## ordered Hg0.5Cd0.5S (P63mc, hexagonal)
SevenNet-l3i5+D3(BJ) (machine-learned potential) results
atomic volume: 25.7 Å³/atom

## Mn2FeCoNi12 (Pmmm, orthorhombic)
DFT-PBEsol results
atomic volume: 10.7 Å³/atom

## Ta3Co5Si2 (P4/mbm)
DFT-PBE results
atomic volume: 13.0 Å³/atom

## CdSnSb2 (R3m), -0.75% uniaxial strain along [1-100]
DFT-PBEsol results
atomic volume: 34.3 Å³/atom

## tetragonal SRO (I4/mcm, tetragonal), +2.25% (001) biaxial strain
DFT-PBEsol results
atomic volume: 12.1 Å³/atom
measured: unstrained SrRuO3 (Pnma): volume = 12.08 Å³/atom (diffraction)

## cubic antiperovskite Ca3PbO, uniaxially strained by +1% along [110]
DFT-PBEsol results
atomic volume: 22.2 Å³/atom
measured: unstrained Ca3PbO (Pm-3m): volume = 22.77 Å³/atom (diffraction)

## Ca5ZnO6 (P-6m2, hexagonal), -1.5% (0001) biaxial strain
rigid-ion Morse (force field) results
atomic volume: 15.6 Å³/atom

## Pt4Si3Ge (Pm)
DFT-r2SCAN results
atomic volume: 15.4 Å³/atom

## Mn3Ni9Ga4 (P4/mmm), +1.6% biaxial strain in the (001) plane
PET-OMat-S (machine-learned potential) results
atomic volume: 12.0 Å³/atom

## ordered CaZr0.5Hf0.5O3 (R3m, rhombohedral)
DFT-PBE results
atomic volume: 14.2 Å³/atom

## pyrite-type titanium dioxide
GFN1-xTB (tight binding) results
atomic volume: 8.6 Å³/atom
measured: TiO2 (P42/mnm): volume = 10.39 Å³/atom (300 K, diffraction)

## ZrNb5C6 (C2/m, monoclinic)
DFT-r2SCAN results
atomic volume: 11.5 Å³/atom

## boron phosphide (Fmm2, orthorhombic)
GFN1-xTB (tight binding) results
atomic volume: 16.1 Å³/atom
measured: BP (F-43m): volume = 11.68 Å³/atom (diffraction)

## PtNi3 (Pmmm), +0.8% uniaxial strain along [010]
DFT-PBEsol results
atomic volume: 11.7 Å³/atom

## Ba2Mn2Sb2O (P63/mmc, hexagonal)
PET-OMat-S (machine-learned potential) results
remark: not the ground state
atomic volume: 29.1 Å³/atom
measured: volume = 27.50 Å³/atom (diffraction)

## zinc telluride (F-43m, cubic), +1.6% (001) biaxial strain
PBE+D3(BJ) results
atomic volume: 29.0 Å³/atom
measured: unstrained ZnTe (F-43m): volume = 28.08 Å³/atom (diffraction)